crystal; space group; case; measured; method; remark; result
rhombohedral TiNbCSi; R3m, no. 160; -; -; PET-OMat-S (machine-learned potential); -; "elastic constant C44 27.59 GPa; Poisson's ratio (Hill average) 0.368; longitudinal speed of sound in a polycrystal 6.457 km/s; transverse speed of sound in a polycrystal 2.949 km/s; elastic Debye temperature 413.3 K"
trigonal CrTiNbN3; P3m1, no. 156; -; -; PET-OMat-S (machine-learned potential); -; "elastic constant C44 150.6 GPa; Poisson's ratio (Hill average) 0.286; longitudinal speed of sound in a polycrystal 7.844 km/s; transverse speed of sound in a polycrystal 4.296 km/s; elastic Debye temperature 666.7 K"
tetragonal YSc4InN6; P4mm, no. 99; -; -; PET-OMat-S (machine-learned potential); -; elastic constant C44 125.2 GPa
CdI2-type VCl2; -; -; -; LDA; not the ground state; "elastic constant C44 11.81 GPa; largest spin moment on one atom 3.067 μB; Poisson's ratio (Hill average) 0.273"
CdTe; P63/mmc; -; -; PET-OMAD-S (machine-learned potential); -; elastic constant C44 3.20 GPa
rhombohedral Bi2FeAlO6; R3, no. 146; -; -; MACE-MPA-0 (machine-learned potential); -; "elastic constant C44 41.16 GPa; Poisson's ratio (Hill average) 0.299; longitudinal speed of sound in a polycrystal 4.591 km/s; transverse speed of sound in a polycrystal 2.456 km/s; elastic Debye temperature 353.3 K"
Ga3PAs2; I-4m2; -; -; GFN1-xTB (tight binding); -; "elastic constant C44 39.56 GPa; Poisson's ratio (Hill average) 0.276; Vickers hardness (empirical estimate) 4.812 GPa; longitudinal speed of sound in a polycrystal 4.731 km/s; transverse speed of sound in a polycrystal 2.632 km/s; elastic Debye temperature 304.8 K"
Zr2S3Se; P3m1; -; -; PET-OMat-S+D3(BJ) (machine-learned potential); -; "elastic constant C44 14.46 GPa; Poisson's ratio (Hill average) 0.222"
trigonal MgCd2ZnO4; P3m1, no. 156; -; -; SevenNet-0+D3(BJ) (machine-learned potential); -; "elastic constant C44 20.78 GPa; Poisson's ratio (Hill average) 0.391; longitudinal speed of sound in a polycrystal 5.074 km/s; transverse speed of sound in a polycrystal 2.145 km/s; elastic Debye temperature 297.9 K"
tetragonal Sr5Zn4Al; P4/mmm, no. 123; -; -; SevenNet-l3i5 (machine-learned potential); -; elastic constant C44 16.01 GPa
hexagonal-diamond Ge; P63/mmc; -; "Ge (Fd-3m): longitudinal speed of sound 5400 m/s, transverse speed of sound 3.1 km/s (293 K), Debye temperature 360 K (approximate value); Ge (diamond, Fd-3m): Poisson's ratio 0.27 (300 K), Knoop hardness 780 kgf/mm² (300 K)"; GFN1-xTB (tight binding); -; "elastic constant C44 26.76 GPa; Poisson's ratio (Hill average) 0.307; Vickers hardness (empirical estimate) 4.679 GPa; longitudinal speed of sound in a polycrystal 4.737 km/s; transverse speed of sound in a polycrystal 2.501 km/s; elastic Debye temperature 287.2 K"
cubic MoC; Fm-3m, no. 225; -; MoC (phase not stated): Poisson's ratio 0.2038 (298 K, sample density 7.60 g/cm3, not fully dense), Debye temperature 620 K; PBE; -; "elastic constant C44 119.2 GPa; Poisson's ratio (Hill average) 0.294; longitudinal speed of sound in a polycrystal 7.979 km/s; transverse speed of sound in a polycrystal 4.308 km/s; elastic Debye temperature 655.3 K"
tetragonal Li2PtH4; I4/mmm, no. 139; -; -; MACE-MPA-0+D3(BJ) (machine-learned potential); -; "elastic constant C44 9.30 GPa; Poisson's ratio (Hill average) 0.312; longitudinal speed of sound in a polycrystal 3.315 km/s; transverse speed of sound in a polycrystal 1.733 km/s; elastic Debye temperature 275.1 K"
2H-SiC; -; -; -; PET-OMat-S (machine-learned potential); -; elastic constant C44 152.7 GPa
cubic InB3N4; P-43m, no. 215; -; -; PBE; -; "elastic constant C44 145.5 GPa; Poisson's ratio (Hill average) 0.271; Vickers hardness (empirical estimate) 21.23 GPa; longitudinal speed of sound in a polycrystal 9.293 km/s; transverse speed of sound in a polycrystal 5.209 km/s; elastic Debye temperature 857.9 K"
Ge3P4; P63/m; -; -; PBE; -; "elastic constant C44 15.52 GPa; Poisson's ratio (Hill average) 0.337; longitudinal speed of sound in a polycrystal 4.652 km/s; transverse speed of sound in a polycrystal 2.305 km/s; elastic Debye temperature 266.4 K"
trigonal Al2PAs; P3m1, no. 156; -; -; PET-OMat-S+D3(BJ) (machine-learned potential); -; "elastic constant C44 34.94 GPa; Poisson's ratio (Hill average) 0.276; Vickers hardness (empirical estimate) 6.363 GPa; longitudinal speed of sound in a polycrystal 6.640 km/s; transverse speed of sound in a polycrystal 3.692 km/s; elastic Debye temperature 440.4 K"
Te-I; -; -; C44 30.94 GPa (trigonal, single crystal, 298 K), Poisson's ratio 0.33 (hexagonal), longitudinal speed of sound 2610 m/s (hexagonal, 293 K), transverse speed of sound 1.41 km/s (polycrystal, 98% dense, ultrasonic pulse-echo), Debye temperature 153 K (low temperature limit); PBE+D3(BJ); -; "elastic constant C44 47.53 GPa; Poisson's ratio (Hill average) 0.232; longitudinal speed of sound in a polycrystal 3.225 km/s; transverse speed of sound in a polycrystal 1.906 km/s; elastic Debye temperature 197.9 K"
trigonal Al4Te2SeS; P3m1, no. 156; -; -; PET-MAD-S 1.6+D3(BJ) (machine-learned potential); -; elastic constant C44 9.60 GPa
GaAl2PAs2; I-4m2; -; -; GFN1-xTB (tight binding); -; "elastic constant C44 41.37 GPa; Poisson's ratio (Hill average) 0.288; Vickers hardness (empirical estimate) 4.837 GPa; longitudinal speed of sound in a polycrystal 5.324 km/s; transverse speed of sound in a polycrystal 2.903 km/s; elastic Debye temperature 343.2 K"
trigonal Al6PAs3Sb2; P3m1, no. 156; -; -; MACE-MPA-0 (machine-learned potential); -; elastic constant C44 43.57 GPa
PbTiO2Se; P4/mmm; on the lattice of PbTiO2S; -; PBE; doubtful; "elastic constant C44 26.92 GPa; Poisson's ratio (Hill average) 0.308; longitudinal speed of sound in a polycrystal 5.388 km/s; transverse speed of sound in a polycrystal 2.840 km/s; elastic Debye temperature 377.3 K"
MgGeO3 ilmenite; -; -; longitudinal speed of sound 7.97 km/s (ilmenite structure, polycrystal), transverse speed of sound 4.21 km/s (ilmenite structure, polycrystal); rigid-ion Morse (force field); -; "elastic constant C44 63.89 GPa; Poisson's ratio (Hill average) 0.291; longitudinal speed of sound in a polycrystal 7.992 km/s; transverse speed of sound in a polycrystal 4.340 km/s; elastic Debye temperature 670.9 K"
Li2Cr3SeO8; R-3m; -; -; PET-OMat-S (machine-learned potential); -; "elastic constant C44 67.99 GPa; Poisson's ratio (Hill average) 0.255; longitudinal speed of sound in a polycrystal 7.100 km/s; transverse speed of sound in a polycrystal 4.069 km/s; elastic Debye temperature 608.5 K"